First-principles data

Q: What does r²SCAN give for Ba3Sr3Be2O8 (P-6)?
A: The calculated bandgap energy is 2.75 eV.

Task: estimate the r²SCAN result for Sc$_{2}$Pt$_{11}$Bi$_{4}$ (Amm2).
Answer: calculated bandgap energy 0.00 eV

Q: What does rev-vdW-DF2 give for MgSnS$_{3}$ (Cmc2$_{1}$)?
A: The calculated bandgap energy is 1.47 eV.

When Cu2SiS3 (Cc) is measured, the band gap is 2.56 eV (powder).
Task: estimate the HSE result for Cu2SiS3 (Cmc21).
Answer: calculated bandgap energy 1.09 eV

Q: What does r²SCAN give for Co2MnAl (Fm-3m)?
A: The calculated bandgap energy is 0.00 eV.

Experimentally, Cd0.5Ca0.5O (alloy, Fm-3m) has an optical gap of 2.83 eV.
Q: What does HSE give for CaCdO2 (R-3m)?
A: The calculated bandgap energy is 3.36 eV.

Task: estimate the HSE result for ThZnSe3 (Cmcm, orthorhombic).
Answer: calculated bandgap energy 1.50 eV

Task: estimate the HSEsol result for Cu16TcB15S32 (P-4).
Answer: calculated bandgap energy 1.72 eV